{"formula": "LiBC", "sg": "P63/mmc, No. 194", "case": "P = 6 GPa", "observed": "LiBC (hexagonal layered, ordered B-C layers, P63/mmc) at ambient pressure: a = 2.751, c = 7.055 Å (300 K, x-ray powder diffraction)", "xc": "PBEsol", "lattice parameter a [Å]": 2.720, "c [Å]": 6.751, "density ρ [g/cm^3]": 2.285, "mean NN distance [Å]": 1.815, "minimum first-shell distance around Li [Å]": 2.305, "maximum distance from Li to its first-shell neighbors [Å]": 2.305}
{"formula": "Ca2ZnN2", "sg": "I4/mmm, No. 139", "observed": "a = 3.583, c = 12.658 Å", "xc": "PBEsol", "lattice parameter a [Å]": 3.543, "c [Å]": 12.44, "density ρ [g/cm^3]": 3.692, "mean NN distance [Å]": 2.041}
{"formula": "YAlN2", "sg": "P3m1", "case": "-2% biaxial strain in the (0001) plane", "xc": "PBEsol", "lattice parameter a [Å]": 3.390, "c [Å]": 5.551, "density ρ [g/cm^3]": 4.324, "mean NN distance [Å]": 1.970, "minimum first-shell distance around Y [Å]": 2.132, "maximum distance from Y to its first-shell neighbors [Å]": 2.325}
{"formula": "fluorite-type PtAl2", "sg": "Fm-3m, No. 225", "observed": "a = 5.927 Å (polycrystal, Guinier powder XRD), density 7.963 g/cm³ (X-ray)", "xc": "PBEsol", "lattice parameter a [Å]": 5.892, "density ρ [g/cm^3]": 8.089, "mean NN distance [Å]": 2.551}
{"formula": "AlN", "case": "+1.5% axial strain in the [1-100] direction", "observed": "unstrained AlN (P63mc): density 3.3 g/cm³ (ceramic, AlN > 97%); unstrained AlN (wurtzite, P63mc): a = 3.112, c = 4.981 Å", "xc": "PBEsol", "lattice parameter a [Å]": 3.145, "c [Å]": 4.967, "density ρ [g/cm^3]": 3.230, "mean NN distance [Å]": 1.896, "minimum first-shell distance around Al [Å]": 1.896, "maximum distance from Al to its first-shell neighbors [Å]": 1.905}
{"formula": "GeSiC2", "sg": "P-6m2", "xc": "PBE+D3(BJ)", "lattice parameter a [Å]": 3.161, "c [Å]": 6.671, "density ρ [g/cm^3]": 3.587, "mean NN distance [Å]": 1.825, "minimum first-shell distance around Ge [Å]": 1.825, "maximum distance from Ge to its first-shell neighbors [Å]": 1.825}
{"formula": "Al2AsSb", "sg": "P-4m2, No. 115", "case": "+1.2% axial strain in the [001] direction", "xc": "PBEsol", "lattice parameter a [Å]": 4.173, "c [Å]": 5.997, "density ρ [g/cm^3]": 3.985, "mean NN distance [Å]": 2.538, "minimum first-shell distance around As [Å]": 2.504, "maximum distance from As to its first-shell neighbors [Å]": 2.504}
{"formula": "Ga2AlP2As", "sg": "Cm", "xc": "PBEsol", "lattice parameter a [Å]": 12.95, "lattice constant b [Å]": 3.906, "c [Å]": 5.519, "density ρ [g/cm^3]": 3.989, "mean NN distance [Å]": 2.372, "conventional unit cell angle β [°]": 115.2}